[GLLB-SC] 2H-carborundum, -1% [0001] uniaxial strain: calculated minimum vertical band gap = 5.439 eV [observed: unstrained SiC (cubic, F-43m): smallest direct gap 6.0 eV (300 K)]
[PBE0@PBE] ordered Si₀.₅Ge₀.₅ (C2/m), under biaxial strain of -1.5% in the (100) plane: calculated minimum vertical band gap = 1.984 eV
[HSE06@PBE] RbCa₄AsO₃ (P-6m2), -1.6% [0001] uniaxial strain: calculated minimum vertical band gap = 2.384 eV
[PBEsol] ordered In₀.₇₅Ga₀.₂₅P (P-43m), -2.4% [110] uniaxial strain: calculated minimum vertical band gap = 0.693 eV [observed: In0.75Ga0.25P (P63mc): band gap 1.6 eV (nanostructure, 10 K, photoluminescence assigned to band-to-band emission)]